First-principles data

compound; space group; functional; remark; highest optical phonon frequency at Γ [cm-1]; measured
VBiO₄; Cmcm, no. 63; r2SCAN; "has imaginary modes; without LO-TO splitting"; 911; VBiO4 (C2/c): highest zone-centre phonon = 831 cm⁻¹ (295 K, Raman scattering)
metavariscite AlPO₄·2H₂O; -; r2SCAN; without LO-TO splitting; 3534; -
SrCa2BiP; P4/mmm; r2SCAN+rVV10; "has imaginary modes; without LO-TO splitting"; 357; -
Tl6TeO12; R-3; r2SCAN; without LO-TO splitting; 694; -
SnTiAg₂S₄; Pmn2₁, no. 31; r2SCAN; without LO-TO splitting; 429; -
ordered Mg₀.₈Cd₀.₂Se; P3m1, no. 156; r2SCAN+rVV10; without LO-TO splitting; 334; -
double perovskite NdSr₂SbO₆; -; r2SCAN; without LO-TO splitting; 718; -
Ca2ZnSnF8; P2/m; r2SCAN; "has imaginary modes; without LO-TO splitting"; 417; -
ZrCa₂O₄; Pbam, no. 55; r2SCAN; without LO-TO splitting; 652; -
Zn₁₂Sc; I4/mmm, no. 139; r2SCAN; without LO-TO splitting; 276; -
Ba2ScWO6; R-3m; r2SCAN+U; without LO-TO splitting; 793; -
Li2CuW2O8; P-1; r2SCAN; without LO-TO splitting; 895; highest zone-centre phonon = 908 cm⁻¹ (powder, infrared absorption)
CaBiRhO6; P-31c; r2SCAN; "has imaginary modes; without LO-TO splitting"; 651; -
IrSn₃S₈; C2/m, no. 12; r2SCAN+rVV10; without LO-TO splitting; 352; -
ULa₃O₆Cl₃; P6₃/m, no. 176; r2SCAN; without LO-TO splitting; 704; -
AlGeTe3; P-31m; r2SCAN+rVV10; without LO-TO splitting; 293; -
TaErO₄; C2/c, no. 15; r2SCAN; without LO-TO splitting; 825; -
BaCa3Te4; P63/mmc; r2SCAN+rVV10; without LO-TO splitting; 219; -
Mn3Fe2Si3; P63/mcm; r2SCAN; without LO-TO splitting; 429; -
IrSbS₄; C2/m, no. 12; r2SCAN+rVV10; without LO-TO splitting; 365; -
Pb₃Mg₃TeO₁₄P₂; P321, no. 150; r2SCAN; without LO-TO splitting; 1052; -
Mg3ZrTi2N6; C2/m; r2SCAN; "has imaginary modes; without LO-TO splitting"; 698; -
PtTl₂Cl₆; Fm3̄m, no. 225; r2SCAN+rVV10; without LO-TO splitting; 350; -
NiSeO₃·2H₂O; P2₁/c, no. 14; r2SCAN+U; without LO-TO splitting; 3599; -